Simulation summary

formula & symmetry & case & theory & remark & result & measured \\
\hline
PbTiCSn & P3m1, No. 156 & under an applied pressure of 8 GPa & rev-vdW-DF2 & - & density of states within about 0.4 eV of the Fermi energy 0.561 states/eV per atom & - \\
NiPtCoFe & Pmmm, No. 47 & under an applied pressure of 4.5 GPa & EAM (force field) & - & atomic volume 11.5 Å^3/atom & - \\
K2Be2AsP & P-6m2 & - & PBEsol & - & CBM effective mass 0.42 mₑ & - \\
VS$_{2}$ & - & 2D slab, +3% in-plane uniaxial strain perpendicular to the shortest lattice vector & LDA & doubtful & energy difference ΔE with respect to the unstrained lattice 7.448 meV per atom & - \\
Al$_{4}$InP$_{5}$ & R3m, No. 160 & under uniaxial strain of -0.5% in the [0001] direction & GFN1-xTB (tight binding) & - & energy difference ΔE with respect to the unstrained lattice 0.201 meV per atom; tension-positive uniaxial stress -0.568 GPa & - \\
Zn$_{5}$MgO$_{6}$ & P3m1, No. 156 & - & LDA & - & CBM effective mass 0.18 mₑ & - \\
Ga$_{4}$SnSe$_{7}$ & Pc, No. 7 & under uniaxial strain of -1% in the [001] direction & GLLB-SC & - & calculated bandgap 2.75 eV & unstrained Ga4SnSe7 (monoclinic, Pc): band gap = 2.55 eV (single crystal) \\
Ag$_{2}$Mg$_{3}$Se$_{4}$ & P$\bar{4}$3m, No. 215 & - & PBEsol & - & CBM effective mass 0.08 mₑ & - \\
MoTaHfC$_{3}$ & P$\bar{3}$m1, No. 164 & under uniaxial strain of -2.25% in the [11$\bar{2}$0] direction & r2SCAN & - & unit-cell edge length a 3.170 Å; c-axis lattice parameter 15.59 Å; theoretical density 12.20 g/cm3; average nearest-neighbor distance ⟨d$_{NN}$⟩ 2.208 Å; minimum first-shell distance around Ta 2.212 Å; maximum distance from Ta to its first-shell neighbors 2.237 Å & - \\
Ir & - & - & r2SCAN & - & atomic volume 14.3 Å^3/atom & volume = 14.15 Å³/atom (diffraction) \\
Pd$_{4}$GeSi$_{3}$ & Pm, No. 6 & - & PBEsol & - & atomic volume 14.9 Å^3/atom & - \\
cubic TiBaO$_{3}$ & - & uniaxially strained by +4.5% along [001], zero transverse strain & PBEsol & - & energy difference ΔE with respect to the unstrained lattice 21.01 meV per atom; tension-positive uniaxial stress 11.41 GPa & - \\